DFT results

We ran r2SCAN+D3(BJ) on ordered As2Te1.5S1.5 [#8] (+2.4% equibiaxial strain in (001)) and found that its calculated energy band gap is 0.66 eV.
When SiHCl3 [#173] (under 2 GPa) is calculated with DD-r2SCANH+SOC, the calculated energy band gap is 9.54 eV.
When C6H16ClN [#159] (under 2 GPa) is calculated with CAM-B3LYP, the calculated energy band gap is 10.67 eV.
We ran HSE on Cd2Pb3S5 [#139] (-0.75% equibiaxial strain in (100)) and found that its calculated energy band gap is 1.08 eV.
When MgSbF5 [#71] is calculated with HSE, the calculated energy band gap is 3.51 eV.
We ran SCAN0 on PdZr2S6 [#2] (keeping the Ti2PdS6 lattice) and found that its calculated energy band gap is 1.65 eV.
In experiments on Bi2GeO5 (orthorhombic, Cmc21), the optical gap is 3.35 eV (powder, nanostructure, from absorption edge near 370 nm, nanosheet microflowers, UV-vis diffuse reflectance). When Bi2GeO5 [#36] is calculated with BLYP, the calculated energy band gap is 2.47 eV.
We ran HSE on InCrTe4 [#10] (-4.5% [010] uniaxial strain, lateral dimensions fixed) and found that its calculated energy band gap is 0.00 eV.
We ran TASK on AuCuCs2Cl2Br4 [#139] (uniaxial [100] strain of -1%) and found that its calculated energy band gap is 0.68 eV.
When ordered Cd0.75Zn0.25Se [#160] is calculated with evGW0@PBEsol, the calculated energy band gap is 1.39 eV.
We ran HSE on CrBrI2 [#63] (remark: not the ground state) and found that its calculated energy band gap is 1.56 eV.
We ran GGA-PBEsol on Ir4Cr [#87] (keeping the CrCo4 lattice) and found that its calculated energy band gap is 0.00 eV.
When CdCrF6 [R-3] (on the lattice of CdMoF6) is calculated with HSE, the calculated energy band gap is 3.23 eV.
In experiments on unstrained TiZnO3 (R-3), the band gap is 3.06 eV. When ilmenite-type TiZnO3 (uniaxial [0001] strain of +1%) is calculated with LDA, the calculated energy band gap is 3.03 eV.
When CrMgRbCl6 [#149] (AFM, alternating (0001) planes) is calculated with HSE, the calculated energy band gap is 4.22 eV.
When SnTlSbBr6 [#149] (-2.4% equibiaxial strain in (0001)) is calculated with r²SCAN, the calculated energy band gap is 2.12 eV.
Experiment gives Ba3GeO (Pnma) an optical gap of 0.58 eV (at an unstated temperature, by diffuse reflectance, on a polycrystal). When inverse perovskite Ba3GeO [#62] is calculated with HSE, the calculated energy band gap is 0.70 eV.
When HfPbS3 [#62] is calculated with LMBJ, the calculated energy band gap is 1.60 eV.
We ran HSE12 on InTi4As3 [#194] and found that its calculated energy band gap is 0.00 eV.
Experimentally, unstrained Pu (γ, orthorhombic, Fddd) has a band gap of 0 eV (metallic, no gap). When Pu [#70] ((010) biaxial strain, ε∥ = +3.6%, ε⊥ = 0) is calculated with LDA, the calculated energy band gap is 0.00 eV.
When Ba3Al2In4 [C2/m] (at 3 GPa) is calculated with HSE, the calculated energy band gap is 0.00 eV.
When unstrained AlNi2V (Heusler, Fm-3m) is measured, the band gap is 0 eV (a metal, no gap). When AlNi2V [#123] ((001) biaxial strain, ε∥ = +2%, ε⊥ = 0) is calculated with GGA-PBEsol, the calculated energy band gap is 0.00 eV.
We ran TPSS on Mo5TiGe2 [#115] and found that its calculated energy band gap is 0.00 eV.
When beta-TiCu3 is calculated with BEEF-vdW, the calculated energy band gap is 0.00 eV.
In experiments on unstrained ZrS2 (C6, P-3m1), the band gap is 1.68 eV (indirect). When ZrS2 [#186] (+0.5% equibiaxial strain in (0001)) is calculated with DSH, the calculated energy band gap is 2.12 eV.
When Zn2HgBe2Se5 [#160] (uniaxial [11-20] strain of -0.75%) is calculated with HSE, the calculated energy band gap is 1.51 eV.
When Zr2Sn2S5Se3 [P3m1] (at 4 GPa) is calculated with TASK, the calculated energy band gap is 1.08 eV.
We ran GGA-PBEsol on RaCaScNbO6 [F-43m] and found that its calculated energy band gap is 2.76 eV.
When Hg2CdS2Se [#5] is calculated with r2SCAN+rVV10, the calculated energy band gap is 1.16 eV.
We ran GW (G0W0@PBE) on YRbCl2Br2 [#160] and found that its calculated energy band gap is 6.44 eV.
When Mn4C [#221] (keeping the Mn4N lattice) is calculated with HSE, the calculated energy band gap is 0.00 eV.
When CoPd4Ni2Cu [P4mm] (-1% biaxial strain in the (001) plane) is calculated with HSE (remark: doubtful: it relaxed to a cell whose proportions differ from the given one's by over 8%), the calculated energy band gap is 0.00 eV.